With DFT-PBEsol, we obtain for ordered SrNi₂Ge₀.₅Si₀.₅ in P3̄m1 a cell volume per atom of 18.3 Å³/atom.
Calculations on Ni₅Pt₂ in C2/m with DFT-PBEsol yield a cell volume per atom of 11.8 Å³/atom.
Calculations on theta-TaN in P-6m2 with DFT-HSE06 yield a cell volume per atom of 10.7 Å³/atom. Experiment gives TaN (P-6m2) a volume of 10.78 Å³/atom (diffraction).
With DFT-HSE06, we obtain for Br₂Fr₃H in P3̄m1 a cell volume per atom of 47.0 Å³/atom.
Calculations on AlGa₄InS₅Se in Cm with rev-vdW-DF2 yield a cell volume per atom of 23.2 Å³/atom.
With DFT (LDA), we obtain for wurtzite AlAs in P63mc a cell volume per atom of 22.4 Å³/atom. Experimentally, AlAs (F-43m) has a volume of 22.67 Å³/atom (diffraction).
With DFT-PBEsol, we obtain for Ag₃Al₈Au₄Pt in P1 a cell volume per atom of 16.6 Å³/atom.
With MACE-MPA-0 (machine-learned potential), we obtain for ScTi₃ in Cmcm a cell volume per atom of 18.4 Å³/atom.